crystal & space group & system & method & remark & result & measured \\
\hline
AlTi$_{6}$SiC$_{4}$ & No. 187 & (0001) in-plane biaxial strain of -1.5% & vdW-DF-C09 & - & electronic DOS in a window of about ±0.4 eV centered on the Fermi energy 0.314 states/eV per atom & - \\
Zn$_{4}$FeO$_{5}$ & No. 1 & - & r2SCAN & - & max. atomic spin moment m$_{s}$ 3.730 μB & - \\
Tl4Ga4S3Se5 & P3m1 & - & PBE0 & - & theoretical minimum vertical band gap 1.294 eV & - \\
Sc3RuC4 & Immm & - & PBEsol & - & electronic DOS in a window of about ±0.2 eV centered on the Fermi energy 0.369 states/eV per atom & - \\
InTlSe$_{2}$ & No. 140 & - & r2SCAN & - & stiffness matrix element C33 81.05 GPa; stiffness matrix element C44 11.74 GPa; Poisson's ratio (Voigt–Reuss–Hill average) 0.286; polycrystalline P-wave velocity 2.617 km s⁻¹; aggregate shear-wave velocity V$_{S}$ 1.433 km s⁻¹; Debye temperature derived from elastic moduli 155.1 K & C33 83.54 GPa (single crystal, ultrasonic pulse-echo overlap), C44 11.88 GPa (single crystal, ultrasonic pulse-echo overlap) \\
HfSiC2 & R3m & - & PBEsol & - & E$_{form}$ 0.0 eV per atom & - \\
TiCdSnTe$_{4}$ & No. 160 & - & LDA & - & net magnetic moment μ 0.1 Bohr magnetons per atom & - \\
PdPt$_{3}$Ge$_{2}$Si$_{2}$ & No. 6 & - & PET-OMat-S (machine-learned potential) & - & E$_{form}$ -0.5 eV per atom & - \\
Ni$_{2}$BaGeAs & No. 12 & +2% axial strain in the [010] direction & PBE & - & electronic DOS in a window of about ±0.2 eV centered on the Fermi energy 0.647 states/eV per atom & - \\
Ni$_{3}$Pt$_{3}$Fe$_{2}$ & No. 25 & (001) plane strained biaxially by +2.4%, remaining dimensions unchanged & PBEsol & doubtful & electronic DOS in a window of about ±0.2 eV centered on the Fermi energy 0.770 states/eV per atom & - \\
gamma-MgH$_{2}$ & No. 60 & initially orthorhombic Pca2_1 & LDA & doubtful: it includes the strain energy of another functional's geometry & E$_{form}$ -0.3 eV per atom & MgH2 (rutile, P42/mnm): formation enthalpy -75.3 kJ/mol \\
Al$_{2}$CuAg & No. 187 & (10-10) plane strained biaxially by +3%, remaining dimensions unchanged & PBEsol & - & mean NN distance 2.656 Å; min. Al–1NN distance 2.596 Å; longest Al–X distance (X = first-shell neighbor) 2.935 Å & - \\
AgAuCd$_{2}$ & No. 225 & - & r2SCAN & - & theoretical band gap 0.0 eV & - \\
GaIn$_{4}$Sb$_{3}$P$_{2}$ & No. 44 & - & PBE & - & E$_{form}$ -0.2 eV per atom & - \\
ScFeO$_{2}$Cl$_{2}$ & - & isolated sheet & HSEsol & not the ground state & max. atomic spin moment m$_{s}$ 4.188 μB & - \\
ZrHfGe$_{2}$O$_{8}$ & No. 3 & - & LDA & doubtful & harmonic mean of the directional hole effective masses 2.474 m0 & - \\